Calculated properties

Q: What does r²SCAN+rVV10 give for SrZrO3 (space group P63/mmc)?
A: The volume is 14.7 Å³ per atom.
Experiment gives SrZrO3 (Pnma) a volume of 13.79 Å³/atom (diffraction).

Q: What does DFT-LDA give for tetragonal Ag2 Mg1 Se4 Sn1 (space group I$\bar{4}$, no. 82)?
A: The volume is 25.8 Å³ per atom.

Q: What does HISS give for tetragonal Au4 Ru2 Sc3 Zr3 (space group I4/mmm, no. 139)?
A: The calculated band gap is 0.00 eV.

Task: estimate the DD-PBE0 result for tetragonal Mg2 S1 Se1 (space group P$\bar{4}$m2, no. 115) (uniaxial strain ε = +2.4% along [001]).
Answer: calculated smallest direct gap 4.299 eV